Calculated properties

Sc2MgC4 (P2/m) by r2SCAN → magnetic moment 0.0 μB/atom
HfTi2Nb4Mo (R-3m), pair: Nb Ti by PET-MAD, in a cluster expansion on structures that the potential relaxed and DFT didn't → ordering energy by a learned potential's cluster expansion 5 meV per atom
YAuTe2 (P3m1), temperature: 900, bands: hse06, carriers: holes, doping: 19 by phonons at Γ and the response to a field (r2SCAN) → static permittivity, as AMSET was given it 22.1, polar phonon's effective energy 19 meV
Ta7Sb (F4132), (100) surface plane by r2SCAN → surface energy 2.5 J/m2
NbGe (Cmcm) by r2SCAN → shear modulus 53 GPa, Young's modulus 144 GPa
TmPdSn (Pnma) by r2SCAN → width of the hyperbolic range of photon energy 0.00 eV, chroma C* 10, lightness L* 73, redness a* 3, yellowness b* 9, least plasma energy over polarisations 3.63 eV
NaDyF4 (P1) by HSE06 (remark: 4f levels left out) → calculated band gap 9.7 eV
AgCu3O2 (I4132), temperature: 300 by r2SCAN+U → lattice thermal conductivity in its best direction at 300 K by the Boltzmann equation in r2SCAN+U 1.54 W/(m K), mean lattice thermal conductivity with one isotope of each element at 300 K by the Boltzmann equation in r2SCAN+U 1.57 W/(m K), share of the heat-carrying phonons' scattering that is by four-phonon collisions at 300 K by the Boltzmann equation in r2SCAN+U 21.4 %, free path beyond which half of the heat is carried at 300 K by the Boltzmann equation in r2SCAN+U 3.8 nm, lattice thermal conductivity along a at 300 K by the Boltzmann equation in r2SCAN+U 1.54 W/(m K), lattice thermal conductivity along b at 300 K by the Boltzmann equation in r2SCAN+U 1.54 W/(m K)
Y3RhO (Pnma) by r2SCAN → calculated band gap 0.0 eV
Ag3Sn3Ge2Sb6 (I-43m) by HSEsol → magnetic moment 0.0 μB/atom
GaAlSe3 (Pnma) by r2SCAN+rVV10 → magnetic moment 0.0 μB/atom
YbSe2 (Pa-3) by r2SCAN → volume 27 Å³/atom
NbVO3F (Cc) by r2SCAN+U → formation energy -2.9 eV/atom
Ba2HfTe2Se2 (Pbam), (201) surface by r2SCAN+rVV10 → ionization potential 4.5 eV
CaV3O8 (P21/m) by r2SCAN+U → formation energy -2.6 eV/atom
β-MnS (F-43m) by HSEsol → calculated least direct gap 3.30 eV, density 3.38 g/cm³, energy above competing phases -111 meV/atom [experiment: density 3.289 g/cm³ (β)]
Na11LiAl4F24 (R-3), (02-21) surface by r2SCAN → surface energy 0.5 J/m2
anti-La2O3-type Mg3Sb2 by r2SCAN+rVV10 → shear modulus 21 GPa, Young's modulus 54 GPa [experiment: shear modulus 15.7 GPa (resonant ultrasound spectroscopy), Young's modulus 41 GPa (approximate value)]
LiScS2 (P63mc), temperature: 300, grain: 20 by r2SCAN+rVV10 → lattice thermal conductivity along c at 300 K by the Boltzmann equation in r2SCAN 5.70 W/(m K)
BeTiO3 (beryllium titanate) (R-3c) by HSE06 → calculated band gap 4.1 eV
CuBeAuSiTe4 (I-4), temperature: 300 by Boltzmann equation in r2SCAN+rVV10 → mean lattice thermal conductivity at 300 K by the Boltzmann equation in r2SCAN 1.76 W/(m K), lattice thermal conductivity in its worst direction at 300 K by the Boltzmann equation in r2SCAN 1.43 W/(m K), ratio of the best direction's lattice thermal conductivity to the worst's at 300 K by the Boltzmann equation in r2SCAN 1.34, mean width of the phonons, as a share of their frequency, at 300 K by the Boltzmann equation in r2SCAN 2.42 %, share of the lattice thermal conductivity that is tunnelling between modes at 300 K by the Boltzmann equation in r2SCAN 4.27 %
CuMoO4 (Cm) by r2SCAN → formation energy -1.6 eV/atom [experiment: CuMoO4 (P-1): formation enthalpy -226.6 kcal/mol, or -1.638 eV/atom]
Sc4BC4 (I4/mmm) by r2SCAN → density 3.52 g/cm³, energy above competing phases 57 meV/atom, cohesive energy 6.47 eV/atom, states at Fermi level 0.19 per eV per atom
Mg2Ga2(CN2)5 (P-1) by r2SCANh → calculated least direct gap 3.40 eV, calculated band gap with spin-orbit coupling 3.11 eV, density 3.06 g/cm³, energy above competing phases 138 meV/atom